Computed values

Task: estimate the PET-OMAD-S (machine-learned potential) result for BaPbTiSnO6 in F-43m (-1.2% uniaxial strain along [001]).
Answer: atomic volume 13 Å^3/atom

Task: estimate the DFT (PBEsol) result for ZnP4 in P41212 (+1.2% uniaxial strain along [100]).
Answer: atomic volume 18 Å^3/atom

Q: What does PET-MAD-S 1.6+D3(BJ) (machine-learned potential) give for BaHfN2 in R3m (+2.4% biaxial strain in the (0001) plane)?
A: The atomic volume is 20 Å^3/atom.

Q: What does DFT (PBE) give for gamma-AgI?
A: The atomic volume is 36 Å^3/atom.
When AgI (F-43m) is measured, the volume is 34.31 Å³/atom (diffraction).

Task: estimate the PET-MAD-S 1.6 (machine-learned potential) result for Cu4Ni in C2/m, monoclinic.
Answer: atomic volume 11 Å^3/atom

Task: estimate the DFT (PBEsol) result for AlSc2N3 in P-3m1, trigonal.
Answer: atomic volume 10 Å^3/atom

Q: What does PET-OMat-S (machine-learned potential) give for GaInPSb in R3m, rhombohedral?
A: The atomic volume is 28 Å^3/atom.

Task: estimate the DFT (PBEsol) result for Ge2SnTiO6 in P4/mmm, tetragonal.
Answer: atomic volume 12 Å^3/atom

Q: What does DFT (PBEsol) give for Mg5S3Se2 in R3m, rhombohedral?
A: The atomic volume is 24 Å^3/atom.

Task: estimate the PET-MAD-S 1.6 (machine-learned potential) result for NbNaS2 in P63/mmc, hexagonal (under biaxial strain of -2.25% in the (0001) plane).
Answer: atomic volume 17 Å^3/atom
Measurements on unstrained NbNaS2 (P63/mmc) find a volume of 17.81 Å³/atom (diffraction).

Task: estimate the DFT-LDA result for Bi2Tl in P6/mmm, hexagonal.
Answer: atomic volume 30 Å^3/atom

Task: estimate the rev-vdW-DF2 result for Pt2SSe3 in P2/m, monoclinic.
Answer: atomic volume 20 Å^3/atom